Simulation summary

According to HSE06+D3, calcite-type NiCO3 (remark: D3 may have made this false) has a heat of formation of -1.54 eV per atom. Measurements on it find a formation enthalpy of -680 kJ/mol, or -1.41 eV/atom (298 K).
At the PBE+D3 level, RhTi (space group P4/mmm) shows a heat of formation of -0.76 eV per atom. In experiments on RhTi (phase not stated), the formation enthalpy is -143 kJ/mol (calorimetry at 1400 K, high-temperature mixing calorimetry).
At the r²SCAN+D3 level, GdC2 (space group I4/mmm) shows a heat of formation of -0.32 eV per atom. Experimentally, it has a formation enthalpy of -25 kcal/mol (298 K).
At the DFT-LDA level, 413 MAX phase Ti4AlN3 shows a heat of formation of -1.80 eV per atom.
According to revPBE+D3, CuCa2O3 (space group Immm) has a heat of formation of -2.19 eV per atom.
At the BEEF-vdW level, VLaO4 (space group P21/c) shows a heat of formation of -3.06 eV per atom.
At the r²SCAN-L level, orthorhombic ZnCu2SiS4 shows a heat of formation of -0.63 eV per atom.
According to vdW-DF-cx, AlO(OH) (space group Pmn21) has a heat of formation of -2.39 eV per atom. Measurements on AlO(OH) (boehmite, Cmcm) find a formation enthalpy of -1000 kJ/mol (298 K).
According to BEEF-vdW, Ga3Nb5 (space group I4/mcm) has a heat of formation of -0.31 eV per atom. Measurements on it find a formation enthalpy of -212 kJ/mol (powder, high-temperature direct synthesis calorimetry).
At the revTPSS level, alpha-BeBr2 (remark: it relaxed far from the starting structure) shows a heat of formation of -1.08 eV per atom. In the lab, BeBr2 (Ibam) shows a formation enthalpy of -1.27 eV/atom.
According to GGA-PBEsol, Mg3Sb2 (space group P-3m1) has a heat of formation of -0.38 eV per atom. In the lab, Mg3Sb2 (P-3m1) shows a formation enthalpy of -300.1 kJ/mol.
According to r²SCAN+D3, antifluorite Na2O has a heat of formation of -1.42 eV per atom. Experimentally, it has a formation enthalpy of -415.9 kJ/mol (298 K).
At the rev-vdW-DF2 level, orthorhombic PtSi shows a heat of formation of -0.65 eV per atom. As measured, PtSi (Pnma) has a formation enthalpy of -120 kJ/mol, or -0.62 eV/atom (298.15 K).
At the BLYP level, PdTe2 (space group P-3m1) shows a heat of formation of -0.25 eV per atom. In experiments on it, the formation enthalpy is -75.75 kJ/mol (298.15 K, solution calorimetry).
At the BEEF-vdW level, lacunar spinel V4AlS8 (space group F-43m) shows a heat of formation of -1.00 eV per atom.
According to B3LYP, Cd3Cs2Te4 (space group Ibam) has a heat of formation of -0.91 eV per atom.
According to PET-MAD (a learned potential that was trained on r²SCAN), at its own relaxed structure and not DFT's, InF3 (space group R-3c) has a heat of formation of -2.81 eV per atom. When InF3 (R-3c) is measured, the formation enthalpy is -1189.9 kJ/mol (298 K).
According to r²SCAN+D3, CoLuC2 (space group Amm2) has a heat of formation of -0.39 eV per atom.
According to vdW-DF3-opt2, half-Heusler LiCdP (space group F-43m) has a heat of formation of -0.48 eV per atom.
At the GGA-PBE level, Ba2B10O17 (space group P-1) (remark: it relaxed far from the starting structure) shows a heat of formation of -2.57 eV per atom.
At the revPBE level, Na2SiO3 (space group Cmc21) shows a heat of formation of -2.23 eV per atom. In experiments on Na2SiO3 (Cmc21), the formation enthalpy is -363 kcal/mol (298 K).
According to vdW-DF-cx, Mo2BC (space group Cmcm) has a heat of formation of -0.34 eV per atom.
At the GGA-PBEsol level, rutile (TiO2) shows a heat of formation of -3.12 eV per atom. Experimentally, TiO2 (P42/mnm) has a formation enthalpy of -944 kJ/mol, or -3.261 eV/atom (rutile, 298 K).
According to revPBE, SiP2O7 (space group Pa-3) has a heat of formation of -2.07 eV per atom.
According to HSE06+D3, CaF2-type CoSi2 has a heat of formation of -0.41 eV per atom. Measurements on it find a formation enthalpy of -24.6 kcal/mol (298 K).
At the BEEF-vdW level, KYTe2O6 (space group Pnma) shows a heat of formation of -1.94 eV per atom.
At the r²SCAN0 level, InCsTe2 (space group C2/c) shows a heat of formation of -1.03 eV per atom.
At the r²SCAN+rVV10 level, Heusler Ru2TiSn (space group Fm-3m) shows a heat of formation of -0.67 eV per atom.
At the r2SCAN meta-GGA level, NbI5 (space group P-1) shows a heat of formation of -0.55 eV per atom. As measured, NbI5 (phase not stated) has a formation enthalpy of -268.6 kJ/mol (298 K).
According to SCAN, CsCl-type TlBr has a heat of formation of -0.91 eV per atom. In the lab, it shows a formation enthalpy of -173.2 kJ/mol (298.15 K).
At the MS2 level, Zr2Ga (space group I4/mcm) shows a heat of formation of -0.54 eV per atom. When Zr2Ga (I4/mcm) is measured, the formation enthalpy is -0.553 eV per atom (give or take 0.022, by direct synthesis calorimetry).
According to GGA-PBE, OsTe2 (space group Pa-3) has a heat of formation of -0.06 eV per atom.